Task: estimate the r²SCAN+D4 result for GdPt (space group Pnma, #62).
Answer: enthalpy of formation -1.27 eV atom⁻¹
Experimentally, it has a formation enthalpy of -218.6 kJ/mol (powder, direct synthesis calorimetry).